Simulation summary

compound, symmetry, case, theory, remark, result, experimental value
NbMoS3Se, P3m1, -, LDA, -, density of states within about 0.2 eV of the Fermi level 0.454 states/eV per atom, -
Sn3S2Se, C2/m, "uniaxial [001] strain of +2%, laterally clamped", rev-vdW-DF2, -, mean distance to the nearest neighbour 2.646 Å; shortest distance from Se to its first shell of neighbours 2.739 Å; longest distance from Se to its first shell of neighbours 3.048 Å, -
Hf3Si3N8, R3, -, LDA, -, mean electron effective mass 0.90 m_e, -
ScVC2, R-3m, (0001) plane strained biaxially by -0.75%, PBE, -, strain normal to the (0001) plane 0.503 %, -
Mg2GeSiO6, Cc, +1.2% uniaxial strain along [010], r²SCAN, -, longest distance from Si to its first shell of neighbours 1.664 Å; mean transverse strain -0.323 %, -
rhombohedral BiAlO3, R3c, -, r²SCAN, -, hole mass (harmonic mean over directions) 1.633 m_e, -
CeHf3Si4, Pm, -1% uniaxial strain along [100], r²SCAN, -, lattice constant a 5.312 Å; lattice constant b 3.814 Å; lattice constant c 7.216 Å; density 8.953 g/cm³; mean distance to the nearest neighbour 2.611 Å; shortest distance from Ce to its first shell of neighbours 2.813 Å, -
ordered Hf0.25Zr0.5Ti0.25O2, I-4, (001) plane strained biaxially by +2%, MACE-MPA-0+D3(BJ) (machine-learned potential), -, "energy relative to the unstrained cell 13.47 meV/atom; mean in-plane stress, positive in tension 9.453 GPa", -
copper antimony diselenide, P3m1, -, PBEsol, -, volume 25.1 Å³/atom, -
Eu3MnTa2O9, P-3m1, -, PBE+U, -, net magnetic moment 1.07 μB/atom, -
Mg2ZnO3, P-6m2, -, rigid-ion Morse (force field), -, volume 11.1 Å³/atom, -
Ni3BGe, I4/mcm, -, PBE, -, lattice constant a 5.287 Å; lattice constant c 7.987 Å, -
Pb2ZrSnO6, Pmm2, -, LDA, -, lattice constant a 4.074 Å; lattice constant b 8.111 Å; lattice constant c 4.161 Å; density 8.701 g/cm³; mean distance to the nearest neighbour 2.114 Å; shortest distance from Pb to another atom 2.516 Å, -
LaNd3Zr4O14, R-3m, (11-20) plane strained biaxially by -1.5%, CHGNet 0.3.0 (machine-learned potential), -, "energy relative to the unstrained cell 5.509 meV/atom; mean in-plane stress, positive in tension -4.113 GPa", -
WCrO6, P21/m, +1% biaxial strain in the (001) plane, rev-vdW-DF2, -, lattice constant a 3.935 Å; lattice constant b 3.657 Å; lattice constant c 13.63 Å; density 5.617 g/cm³; mean distance to the nearest neighbour 1.730 Å; shortest distance from O to its first shell of neighbours 1.586 Å, -
Cr2AlNbSe6, R3, -, PBE, -, density of states within about 0.2 eV of the Fermi level 0.314 states/eV per atom; spin polarisation near the Fermi level -57.94 %; largest spin moment on one atom 3.081 μB, -
Na4Fe3ZnAs4, Pmm2, -, PBE, -, lattice constant a 3.940 Å; lattice constant b 7.932 Å; lattice constant c 7.297 Å; density 4.548 g/cm³; mean distance to the nearest neighbour 2.629 Å; shortest distance from Fe to its first shell of neighbours 2.415 Å, -
ordered KTa0.5Nb0.5O3, P4/mmm, -, PBEsol, -, mean electron effective mass 0.38 m_e, -
α-bismuth monoiodide, -, initialized in form 2 of C2/m, PBE+D3(BJ), -, formation energy -0.50 eV/atom, -
InB2P3, R3, -, PET-MAD-S 1.6 (machine-learned potential), -, shear modulus (Hill average) 57.02 GPa; Young's modulus (Hill average) 141.8 GPa; elastic constant C11 196.7 GPa; elastic constant C12 56.33 GPa; elastic constant C13 55.93 GPa; elastic constant C33 120.5 GPa, -
B2 CoFe, Pm-3m, -, PBEsol, -, volume 11.0 Å³/atom, volume = 11.66 Å³/atom (diffraction)
α-MnTe, P63/mmc, -1% biaxial strain in the (0001) plane, LDA, doubtful, density of states within about 0.2 eV of the Fermi level 0.210 states/eV per atom, -
Ca4As2Se, P-6m2, -, HSE03, -, calculated band gap 0.50 eV, -
NiMn, Amm2, pressure: 10 GPa, PBEsol, -, longest distance from Mn to its first shell of neighbours 2.457 Å; change in volume -4.790 %, -
half-Heusler NiMnSb, F-43m, [001] axis strained uniaxially by -1.2%, CHGNet 0.3.0 (machine-learned potential), -, volume 17.3 Å³/atom, unstrained NiMnSb (F-43m): volume = 17.23 Å³/atom (diffraction)
ordered PbZr0.5Ti0.5O3, Pmm2, -, PBE, -, volume 14.4 Å³/atom, -
AgCoNiF6, P42nm, -, PBE+U, -, volume 12.9 Å³/atom, -
Pt10PbSnSi2, Pmmm, -, PET-OMAD-S (machine-learned potential), -, shear modulus (Hill average) 58.94 GPa; Young's modulus (Hill average) 161.2 GPa, -
BaCeNCl3, Ima2, -, PET-OMat-S (machine-learned potential), -, lowest optical phonon at the zone centre (negative if imaginary) -48.77 cm⁻¹, -
CaLaAuSi3, Amm2, "(001) plane strained biaxially by -2.25%, remaining dimensions unchanged", PBE, -, calculated band gap 0.00 eV, -
bismuth(III) selenide, -, two-dimensional crystal, LDA, -, electron affinity 5.15 eV, -
ZrTiS4, P4/nbm, started as P4/nbm, PBE, -, lattice constant a 6.297 Å; lattice constant c 6.000 Å; density 3.732 g/cm³; mean distance to the nearest neighbour 2.397 Å; shortest distance from Ti to another atom 2.339 Å, -